* cubic Cl6K2W (#225), +1% biaxial strain in the (001) plane: r²SCAN volume 26.2 Å3/atom
* orthorhombic CuInLiS3 (#44): LDA volume 17.8 Å3/atom
* trigonal SZn (#156), -2% biaxial strain in the (0001) plane: Stillinger-Weber (force field) volume 19.4 Å3/atom [lab value: unstrained SZn (P63mc): volume 19.81 Å³/atom (diffraction)]
* tetragonal CoNiSi2 (#123): GGA-PBEsol volume 10.7 Å3/atom
* orthorhombic BiCuS3Sr (#63): SevenNet-l3i5 (machine-learned potential) volume 23.0 Å3/atom
* tetragonal Ba2CaS6W (#87), +3% biaxial strain in the (100) plane: CHGNet 0.3.0+D3(BJ) (machine-learned potential) volume 24.8 Å3/atom
* Cu2SBr2 (Pmmm): LDA volume 22.4 Å3/atom
* trigonal CHfNNb (#156): GGA-PBE volume 11.9 Å3/atom
* GaAl2PAs2 (P3m1), +1% uniaxial strain along [0001]: GGA-PBEsol volume 22.1 Å3/atom
* monoclinic MnPS3 (#12): rev-vdW-DF2 volume 19.9 Å3/atom
* orthorhombic GePt2 (#62): GGA-PBE volume 16.0 Å3/atom
* Ba2MgGe2O7 (P-421m): r²SCAN volume 16.3 Å3/atom
* cubic K2TeCl6 (Fm-3m): GGA-PBEsol volume 28.4 Å3/atom [lab value: volume 28.96 Å³/atom (diffraction)]
* orthorhombic BrCl5Cs6 (#65): GGA-PBEsol volume 34.4 Å3/atom
* orthorhombic O3RuSr (#63): GGA-PBEsol volume 11.8 Å3/atom [lab value: O3RuSr (Pnma): volume 12.08 Å³/atom (diffraction)]
* monoclinic Bi2NbO8Ta (#6), -3% uniaxial strain along [100]: GGA-PBEsol volume 13.6 Å3/atom
* trigonal Mn2Ni2O9Ta2 (#165): PBE+U volume 11.4 Å3/atom
* orthorhombic Au2O3 (#43), at 2 GPa: GGA-PBEsol volume 12.8 Å3/atom [lab value: Au2O3 (Fdd2) at ambient pressure: volume 12.95 Å³/atom (diffraction)]
* SnGeSeTe (R3m), +1% uniaxial strain along [0001]: MACE-MPA-0 (machine-learned potential) volume 28.8 Å3/atom
* hcp Sn, at 4.5 GPa: GGA-PBE volume 25.6 Å3/atom [lab value: Sn (I41/amd) at ambient pressure: volume 27.05 Å³/atom (diffraction)]
* hexagonal MoN2Ti (#187): WC volume 11.3 Å3/atom
* Mo3ReSe8 (Pmm2): optB88-vdW volume 21.3 Å3/atom
* WSeTe (P-6m2), -1.5% biaxial strain in the (0001) plane: MACE-MPA-0+D3(BJ) (machine-learned potential) volume 21.9 Å3/atom
* trigonal Mo3S3Se5W (#156): GFN1-xTB (tight binding) volume 18.9 Å3/atom